Simulation summary

r²SCAN predicts that rhombohedral V2Fe2Co3 [R3m, No. 160] has a cell volume per atom of 11.9 Å³ per atom. LDA gives tetragonal Mn5In2Al [I4/mmm, No. 139] (remark: doubtful: it includes the strain energy of another functional's geometry) a formation energy from the elements of 0.23 eV/atom. PBEsol0 predicts that monoclinic Rb2KNaCu2As2 [Pm, No. 6] has a calculated minimum direct energy gap of 2.328 eV. r²SCAN gives monoclinic Ca2Cu3PdGe2P2 [C2, No. 5] (+1.6% biaxial strain in the (001) plane) a D(E) averaged from about 0.2 eV below to about 0.2 eV above EF of 0.251 states/eV per atom, a strain energy Es of 3.911 meV/atom and an avg. in-plane stress (+ = tension) of 2.460 GPa. HSE06 predicts that rhombohedral SrB2PtO6 [R-3, No. 148] (-3.6% biaxial strain in the (0001) plane) has a cell volume per atom of 11.2 Å³ per atom. HSE06 predicts that rhombohedral Na3SbF6 [R3, No. 146] has a calculated minimum direct energy gap of 5.595 eV and a hole effective mass mh* harmonically averaged over directions of 5.458 mₑ. GGA-PBEsol gives Cs2KMoBr6 [Fm-3m] a K0 of 17 GPa. WC gives triclinic CsGaBr6 [P1, No. 1] a calculated minimum direct energy gap of 2.294 eV. r²SCAN gives TaRu [P4/mmm] (+1% biaxial strain in the (100) plane, other dimensions held) a D(E) averaged from about 0.2 eV below to about 0.2 eV above EF of 0.944 states/eV per atom, a Fermi velocity averaged over the Fermi surface of 4.999 10⁵ m/s, a strain energy Es of 5.601 meV/atom and an avg. in-plane stress (+ = tension) of 5.820 GPa. WC predicts that hexagonal InB2 [P6/mmm, No. 191] has a cell volume per atom of 11.5 Å³ per atom. TASK predicts that monoclinic ruthenium tetroxide [C2/c, No. 15] (at 3 GPa) has a me* of 2.55 mₑ. GGA-PBEsol gives hexagonal SrTa4O11 [P6322, No. 182] (at 4 GPa) a calculated minimum direct energy gap of 3.800 eV. r²SCAN gives TiNiAl6 [C2/m] a length of lattice vector a of 9.036 Å, a b-axis length of 3.913 Å, a length of lattice vector c of 7.242 Å, a density ρ of 3.772 g/cc, an average distance from each atom to its closest neighbor of 2.616 Å and a conventional-cell β of 112.6 °. GGA-PBEsol predicts that HgInAsSe [R3m] has a C44 of 17.60 GPa, a Hill-averaged Poisson ratio of 0.331, a longitudinal wave velocity of the polycrystalline aggregate of 3.423 km/s, a S-wave velocity of the polycrystalline material of 1.721 km/s and an elastic-constant Debye temperature TD of 187.8 K. SevenNet-l3i5+D3(BJ) (machine-learned potential) gives rhombohedral Y2ScAlO6 [R-3, No. 148] a formation energy from the elements of -3.46 eV/atom. PET-OMat-S (machine-learned potential) predicts that tetragonal InSc4N5 [I4/m, No. 87] has a cell volume per atom of 11.8 Å³ per atom. GGA-PBEsol predicts that tetragonal Li2YbYF8 [I-4, No. 82] has a cell volume per atom of 11.5 Å³ per atom. r²SCAN gives Pb3Bi4 [P-43m] (at 2 GPa) a cell volume per atom of 37.4 Å³ per atom. GGA-PBEsol gives tetragonal V5Ru4Ni [P4/mmm, No. 123] a reflectance (589 nm) of 65.89 %, a n(589 nm) of 4.677, an extinction coefficient at 589 nm of 4.756, a n(193 nm) of 0.785 and an extinction coefficient at 193 nm of 2.662. Measurements on unstrained Sr2IrO4 (tetragonal layered perovskite, I41/acd) find an ordered moment of 0.208 μB (single crystal, for Ir, 4 K, single-crystal neutron diffraction). HLE16 gives tetragonal distrontium iridium tetroxide [P4/mmm, No. 123] (-1% biaxial strain in the (100) plane) a max. atomic spin moment ms of 1.624 Bohr magnetons. rMS-RPBEl gives tetragonal Nb2Pd3Ag [P4mm, No. 99] a cell volume per atom of 16.1 Å³ per atom. r2SCAN+rVV10 predicts that rhombohedral gallium(II) sulfide [R-3m, No. 166] (-1% biaxial strain in the (10-10) plane) has a hole effective mass mh* harmonically averaged over directions of 0.482 mₑ. HSEsol gives HgAsP [C2] a D(E) averaged from about 0.2 eV below to about 0.2 eV above EF of 0.237 states/eV per atom. r²SCAN gives tetragonal Mg3BeN2O [P4/mmm, No. 123] a K0 of 137 GPa.